Computed values

We ran DFT (PBE) on Sc2LaO4 (space group Cmcm) and found that its magnetization M is 0.00 Bohr magnetons per atom.
We ran r2SCAN meta-GGA on LiBeBO3 (space group Cc) and found that its mean atomic volume is 7.0 Å³ per atom. Experiment gives LiBeBO3 (P-1) a volume of 8.54 Å³/atom (293 K, diffraction).
We ran r2SCAN+rVV10 on Zr2Ni3ZnGa2 (space group P-4m2) and found that its magnetization M is 0.00 Bohr magnetons per atom.
When Cs3As (space group Im-3) is calculated with r2SCAN+rVV10, the magnetization M is 0.00 Bohr magnetons per atom.